Computed values

zircon VScO4 was studied in HSE06, where its computed band-gap energy equals 4.17 eV. As measured, VScO4 (I41/amd) has an optical gap of 3.49 eV (77 K, lowest band of the luminescence excitation spectrum).
Within HSE06, ZrZnLu2O6 (P-4m2, #115) is found to have a computed band-gap energy of 3.91 eV.
Within HSE06, SrRbSb (P4/nmm, #129) is found to have a computed band-gap energy of 1.77 eV.
Within HSE06, LaRbF4 (Pnma, #62) is found to have a computed band-gap energy of 9.03 eV.
Gd6C2O5 (R-3m, #166) was studied in r²SCAN, where its computed band-gap energy equals 0.00 eV.
AgLuSb2 (P4/nmm, #129) was studied in r²SCAN, where its computed band-gap energy equals 0.00 eV.
Within r²SCAN+U, FeCaF6 (C2, #5) is found to have a computed band-gap energy of 0.74 eV.
InSeCl (P3m1, #156) was studied in HSE06, where its computed band-gap energy equals 2.50 eV.